DFT results

Within HSE06, cubic KNa2Sb [Fm-3m] is found to have a theoretical band gap of 1.41 eV. In the lab, it shows a band gap of 1.0 eV (cubic, AlCu2Mn type, p-type).

Within r²SCAN, Cd3BeTe4 [P-4m2] is found to have a theoretical band gap of 1.53 eV.

monoclinic CsAs4O6F [C2/m] was studied in HSE06+D3, where its theoretical band gap equals 4.28 eV.

double perovskite Ca2ScNbO6 was studied in DD-r2SCANH with spin-orbit coupling, where its theoretical band gap equals 5.71 eV.

Within HSE06, AgZnF5 [P-1] is found to have a theoretical band gap of 2.20 eV.

hexagonal TaWSi4 [P6222] was studied in r²SCAN, where its theoretical band gap equals 0.00 eV.

Within HSE06+D3, tetragonal BiWO4Cl [P4/nmm] is found to have a theoretical band gap of 2.12 eV.

ZnAl2Rh2O7 [R3m] was studied in r²SCAN, where its theoretical band gap equals 2.06 eV.

rhombohedral RbLuS2 [R-3m] was studied in HSE06, where its theoretical band gap equals 3.22 eV. Measurements on RbLuS2 (R-3m) find a band gap of 4.0 eV (doped, band edge in photoluminescence excitation).

tetragonal MgRhIrSi2 [P4/nmm] was studied in r²SCAN, where its theoretical band gap equals 0.00 eV.

Ruddlesden-Popper Sr2HfO4 [I4/mmm] was studied in HSE06, where its theoretical band gap equals 5.27 eV.

rhombohedral Sr6YSc(BO3)6 [R-3] was studied in HSE06, where its theoretical band gap equals 6.55 eV.